## monoclinic Cd2 Mg2 Se1 Te3 (C2)
PBEsol results
volume: 32 Å^3/atom

## alpha-BiF₃, relaxed from Fm-3m
PBE+D3(BJ) results
calculated bandgap energy: 4.0 eV

## orthorhombic Co2 Fe3 Mn1 Ni2 (Fmmm), (001) biaxial strain, ε = +2%
PBE results
remark: doubtful
net magnetic moment μ: 2.1 μB/atom

## trigonal Ag1 In1 Sn2 (P-3m1)
PET-OMat-S (machine-learned potential) results
E_form: 0.1 eV atom⁻¹

## fluorite CdF₂ (Fm-3m), (111) biaxial strain, ε = +1%
GW (G0W0@PBE) results
calculated minimum direct energy gap: 6.037 eV
measured: unstrained CdF2 (Fm-3m): smallest direct gap 8.7 eV

## Au3TaS2Te2 (Cmm2), -1.6% biaxial strain in the (010) plane
PBE results
calculated minimum direct energy gap: 1.201 eV

## cubic Mn2 Se4 Zn1 (Fd-3m), (001) biaxial strain, ε = -1.2%
PBE results
mass density: 5.379 g/cm3
average distance from each atom to its closest neighbor: 2.501 angstrom
shortest Se–X distance (X in the first shell): 2.477 angstrom
longest Se–neighbour distance in the first coordination sphere: 2.600 angstrom
strain component in the direction normal to (001): 1.839 %

## trigonal Hf1 N3 V1 Zr1 (P-3m1), P-3m1 configuration, 33% heteroatomic pairs
PET-MAD-S 1.6 (machine-learned potential) results
E_form: -1.7 eV atom⁻¹